First-principles data

monoclinic nickel orthoarsenate was studied in r2SCAN+U, where its volume equals 11 Å³ per atom. In the lab, Ni3(AsO4)2 (P21/c) shows a volume of 10.79 Å³/atom (diffraction).
KPbVO5 (space group C2/c) was studied in r²SCAN, where its volume equals 15 Å³ per atom.
Within r2SCAN+rVV10, HfTl$_4$Te$_4$ (space group R-3) is found to have a volume of 33 Å³ per atom.
RuNi$_4$Fe (space group P-1) was studied in r²SCAN, where its volume equals 11 Å³ per atom.
Zr4AgZn5 (space group P4/mmm) was studied in r²SCAN, where its volume equals 18 Å³ per atom.
diantimony trioxide (space group C2/m) was studied in r2SCAN+rVV10, where its volume equals 18 Å³ per atom. As measured, Sb2O3 (Fd-3m) has a volume of 17.17 Å³/atom (diffraction).
Within r2SCAN+rVV10, RbS$_2$ (space group I-42d) is found to have a volume of 31 Å³ per atom.
CaLaNiO4 (space group I4mm) was studied in r2SCAN+U, where its volume equals 12 Å³ per atom.